First-principles data

Within DFT-LDA, NbTaLiNaO6 (R3) is found to have a V/N of 11.5 Å³/atom.

Within GGA-PBE, Pb8SnSiGe2 (I4/mmm) is found to have a V/N of 32.1 Å³/atom.

Ag6SiSb (Pmm2) was studied in GGA-PBE, where its V/N equals 18.7 Å³/atom.

Within PET-OMat-S (machine-learned potential), LaFe2Ge2 (lanthanum iron germanide) (I4/mmm) is found to have a V/N of 17.5 Å³/atom.

BaSe2 (C2/c) was studied in DFT-LDA, where its V/N equals 31.0 Å³/atom. In experiments on BaSe2 (C2/c), the volume is 33.10 Å³/atom (diffraction).

Within GGA-PBEsol, intermetallic TaW2Mo2 (C2/m) is found to have a V/N of 15.9 Å³/atom.

Within PET-OMAD-S (machine-learned potential), intermetallic VMo3 (Cmmm) is found to have a V/N of 14.7 Å³/atom.

Within GGA-PBEsol, CsNaK2Cl4 (Amm2) is found to have a V/N of 31.7 Å³/atom.

InGaAlP3 (indium gallium aluminum phosphide) (Cm) was studied in r2SCAN meta-GGA, where its V/N equals 22.0 Å³/atom.

AlGa4P4As (Cm) was studied in GGA-PBEsol, where its V/N equals 20.6 Å³/atom.

PtSSe (P21/m) was studied in PBE+D3(BJ), where its V/N equals 18.5 Å³/atom.

Within PET-MAD-S 1.6 (machine-learned potential), Cs3KCl4 (Pm-3m) is found to have a V/N of 40.5 Å³/atom.

Within vdW-DF-cx, Hg2Y2Cs2Se3S3 (Cm) is found to have a V/N of 29.3 Å³/atom.

Within PBE+D3(BJ), BiSbS3 (C2/m) is found to have a V/N of 24.0 Å³/atom.

Within GGA-PBEsol, AgCu3O2 (silver copper oxide) (Cmce) is found to have a V/N of 13.8 Å³/atom.

strontium sulfite (P21/m) was studied in r2SCAN meta-GGA, where its V/N equals 14.1 Å³/atom.